Simulation summary

According to DFT (PBE), YGaAl₂O₆ (R32) (R32-type order, 100% pairs of dissimilar atoms) has a calculated band gap of 2.71 eV.

According to hybrid DFT (HSE06), Cu2CaSnSe4 (I-42m) has a calculated band gap of 1.40 eV.

At the hybrid DFT (HSE06) level, Ba₂AsVO₆ (Pm) (constrained to the Ba₂SbVO₆ lattice) shows a calculated band gap of 0.00 eV.

According to HSE06@PBE, Na₃InF₆ (Fm3̄m) (at 10 GPa) has a calculated band gap of 7.28 eV.

According to DFT-LDA, Pd₂GeIn (C222) has a calculated band gap of 0.00 eV.

At the GW (G₀W₀@PBE) level, α-cristobalite-like CO₂ (-3.6% (001) biaxial strain) shows a calculated band gap of 9.75 eV.

Measurements on unstrained Si3N4 (P31c) find an optical gap of 5.6 eV (powder, diffuse reflectance edge). At the HSE06@PBE level, alpha-Si₃N₄ ((112̄0) in-plane biaxial strain of -1.5%, no out-of-plane cell relaxation) shows a calculated band gap of 6.07 eV.

According to DFT (PBE), Y₂SSe₂ (P6̄m2) has a calculated band gap of 0.85 eV.

At the hybrid DFT (HSE06) level, ZnSiN₂ (R3m) (+1.5% (101̄0) biaxial strain) shows a calculated band gap of 1.81 eV.

In experiments on unstrained SiO2 (phase not stated), the band gap is 9.2 eV. At the PBE+D3(BJ) level, α-cristobalite SiO2 (P43212) (+4.5% shear strain between [001] and [100]) shows a calculated band gap of 6.28 eV.

According to DFT (PBE), Co₃RhAl₄ (Im3̄m) (-2.25% (110) biaxial strain) has a calculated band gap of 0.00 eV.

At the DFT (PBEsol) level, TaTiN₂ (Imm2) shows a calculated band gap of 0.00 eV.

Measurements on Si0.8Ge0.2 (alloy, amorphous) find an optical gap of 1.62 eV (film, hydrogenated (a-Si1-xGex:H), glow discharge). According to DFT (PBE), GeSi4 (R3m) (-2.25% uniaxial strain along [11-20]) has a calculated band gap of 0.36 eV.

According to r²SCAN+rVV10, Zr₄C₃N (Pm3̄m) has a calculated band gap of 0.00 eV.

At the DFT (PBEsol) level, TbCoAgB₂ (I4̄m2) shows a calculated band gap of 0.00 eV.

At the DFT (r2SCAN) level, MoVN₂ (P4/mmm) shows a calculated band gap of 0.00 eV.

In experiments on unstrained AlAs (zincblende, F-43m), the band gap is 2.15 eV (300 K, indirect). At the GW (G₀W₀@PBE) level, wurtzite AlAs (P6₃mc) ((101̄0) in-plane biaxial strain of -3%, no out-of-plane cell relaxation) shows a calculated band gap of 2.11 eV.

At the PBE+D3 level, Al₃InSb₂As₂ (Pmm2) shows a calculated band gap of 0.39 eV.

At the WC level, Ti₄IrAu₃ (P4/mmm) shows a calculated band gap of 0.00 eV.

Measurements on unstrained BaAlBO3F2 (P-62c) find an optical gap of 7.52 eV (UV absorption edge). At the PBE0@PBE level, BaAlBO3F2 (P-62c) (-1.5% biaxial strain in the (0001) plane) shows a calculated band gap of 9.13 eV.

At the DFT (PBE) level, Mn₇Co (Cmmm) shows a calculated band gap of 0.00 eV.

Measurements on unstrained SiSe2 (phase not stated) find a band gap of 2.4 eV. At the HSE06@PBE level, orthorhombic SiSe₂ (+1.5% (100) biaxial strain) shows a calculated band gap of 2.63 eV.

According to DFT (PBEsol), Cd2PbGeAs4 (I-4) has a calculated band gap of 0.00 eV.

At the GW (G₀W₀@PBE) level, LaYH₂O₄ (Pm) shows a calculated band gap of 5.64 eV.